Li15Cu8Sn6 in R-3m, rhombohedral by r2SCAN => density 4.94 g/cm³, energy above competing phases 58 meV/atom, cohesive energy 2.83 eV/atom, states at Fermi level 0.19 per eV per atom
Mg3O in P63/mmc by PBE => volume 16.0 Å³/atom
K4TiO4 in P-43m by r2SCAN => electron effective mass 0.62 m_e
ZnGeSe2 in P3m1, trigonal by derived from a calculation of masses (PBEsol's bands fitted to HSE06's, with spin-orbit coupling) => limited density-of-states mass of the electrons in HSE06 0.39 mₑ
Nb6RuPd in Pm-3, cubic, wavelength: 633, thickness: 10 by r2SCAN => chroma C* 2, share of sunlight that a flat surface absorbs 31 %, transmittance of daylight through a film 10 nm thick 11 %, width of the hyperbolic range of photon energy 0.00 eV, contrast of the reflectance between polarisations at 633 nm 0 points, mean absorption of a small sphere in water from 400 to 700 nm 9.2 μm² per μm³
MoFeP2 in P63/mmc, hexagonal by r2SCAN => share of sunlight that a flat surface absorbs 51 %, plasmonic quality −ε1/ε2 at 532 nm 0.00, reflectance at 532 nm 43 %, transmittance of daylight through a film 10 nm thick 27 %
CsSnCl3 in Cmc21, orthorhombic by r2SCAN+rVV10 => volume 34.4 Å³/atom [measured: CsSnCl3 (Pm-3m): volume 33.35 Å³/atom (diffraction)]
KSnH3 in Cm, monoclinic by r2SCAN+rVV10 => formation energy -0.09 eV/atom
Re2AlSi in P4mm, tetragonal by r2SCAN => formation energy -0.28 eV/atom
PbTiGeO5 in P1, triclinic by r2SCAN => density 6.61 g/cm³, energy above competing phases 2 meV/atom, cohesive energy 5.48 eV/atom
Cs3InF6 in P21/c by r2SCAN => static dielectric constant 7.6
CaAl2O4 in C2 by a learned potential, harmonic, on a structure that the potential relaxed and DFT didn't => lowest optical phonon at Γ (negative if imaginary) by a learned potential 66 cm⁻¹, highest phonon at Γ without the LO shift by a learned potential 928 cm⁻¹, lowest phonon among the waves that double the cell (negative if imaginary) by a learned potential -20 cm⁻¹, most imaginary phonon (negative, or 0 if there is none) by a learned potential -20 cm⁻¹, top of the phonon spectrum by a learned potential 958 cm⁻¹
ordered Mg0.2Zn0.8Ag in C2221, orthorhombic by r2SCAN => formation energy -0.09 eV/atom
La4PSe3 in Pm-3m by r2SCAN+rVV10 => magnetic moment 0.00 μB/atom
CaZn2 in Imma, orthorhombic by r2SCAN => resistivity at 300 K 21.2 μΩ cm
NaMnBi in P4/nmm, tetragonal, transition: Néel by r2SCAN+rVV10 fit to orders, Monte Carlo => Néel temperature by the fit to orders 361 K [measured: Néel temperature 375 K (PbFCl type)]
2H-MoSeS in P63mc, hexagonal by r2SCAN+D4 => magnetic moment 0.00 μB/atom
PtI2 in C2/m by HSE06 => calculated least direct gap 1.92 eV
ScNbO4 in C2, monoclinic by r2SCAN => volume 13.2 Å³/atom
Rb2KSc(BO3)2 in P-3m1 by HSE06 => calculated band gap 4.78 eV
BaSrB4C4 in I422 by HSE06 => calculated least direct gap 1.16 eV
TeO2 in Pnma, orthorhombic by HSE06 => calculated band gap 4.26 eV [measured: TeO2 (amorphous): optical gap 3.37 eV]
Ti2Zn2GaAl3 in Cmmm by phonons alone in r2SCAN, at 300 K => mean free path of electrons at 300 K in r2SCAN 20.5 nm
BaCu in P63/mmc, compare: mixture by RPBE => volume in RPBE 38.28 Å³ per atom, formation energy in RPBE -0.097 eV per atom
TaAl in P4/mmm, tetragonal by r2SCAN => spin polarisation of the current, negative for the minority spin 0.0 %, lowest plasma frequency of any direction 4.75 eV, highest plasma frequency of any direction 6.63 eV, resistivity times mean free path 12.7 10⁻¹⁶ Ω m², resistivity times mean free path, along the best axis 9.1 10⁻¹⁶ Ω m², resistivity times mean free path, along the worst axis 15.9 10⁻¹⁶ Ω m²
AlB2 in P6/mmm by PBEsol => rise of pressure for each kelvin at fixed volume and 300 K by PBEsol 5.14 MPa/K
HfGeTe4 in Cmc21, orthorhombic by rev-vdW-DF2 => volume 29.4 Å³/atom [measured: volume 29.03 Å³/atom (290 K, diffraction)]
KHgSbSe3 in P213, cubic by r2SCAN+rVV10 => magnetic moment 0.00 μB/atom
ZrVO3(PO4) in C2/m, monoclinic by r2SCAN => volume 18.1 Å³/atom
MgZrO3 in R3c, rhombohedral by r2SCAN, of the electrons alone, at long wavelengths => refractive index 2.004, birefringence 0.038
NbOBr3 in Ama2, orthorhombic by HSE06 => calculated least direct gap 1.96 eV
ScGa(CN2)3 in P-6c2 by r2SCAN => static dielectric constant 11.9